Computed values

* hexagonal Rb3Sb [P6_3/mmc, hexagonal]: r2SCAN+rVV10 density 3.28 g/cm³, energy above competing phases -52 meV/atom, cohesive energy 1.84 eV/atom; vs experiment: Rb3Sb (cubic): density = 3.64 g/cm³ (X-ray density)
* BaFeSi2O6 [P4/m, tetragonal]: r2SCAN+U lead of parallel spins over the best other order -38 meV per magnetic atom
* Ba2LuPaO6 [Fm-3m]: DFT (r2SCAN) density 7.78 g/cm³, energy above competing phases -44 meV/atom, cohesive energy 6.81 eV/atom
* Hg3IBr5 [Cc, monoclinic]: r2SCAN+rVV10 formation energy -0.50 eV per atom
* CeGdRu6C2 [Fm-3m, cubic]: DFT (r2SCAN) shear modulus 123 GPa, Young's modulus 313 GPa
* CsTl2MnS4 [Amm2]: DFT-PBE magnetic moment 0.25 μB per atom
* ordered Ge0.5Si0.5 [R-3m, rhombohedral]: DFT (r2SCAN) density 3.91 g/cm³, energy above competing phases 14 meV/atom, cohesive energy 4.26 eV/atom
* Rb2KScF6 [P21/c]: DFT (r2SCAN) formation energy -3.57 eV per atom
* NaTe [I4/mcm, tetragonal]: DFT (r2SCAN) magnetic moment 0.00 μB per atom
* Tl3OI [P6_3/mmc, hexagonal]: r2SCAN+rVV10 volume 28.5 Å³ per atom
* Rb3Cu8S6 [C2/m, monoclinic]: DFT-PBE computed band gap 0.00 eV; vs experiment: band gap = 0 eV (metallic, no gap)
* BaB4O7 [Pmn2_1, orthorhombic]: G0W0 with the Bethe-Salpeter equation (from r2SCAN) (remark: estimated for the indirect exciton, with the direct one at 9.42 eV) computed optical gap by G0W0 and the Bethe-Salpeter equation 9.02 eV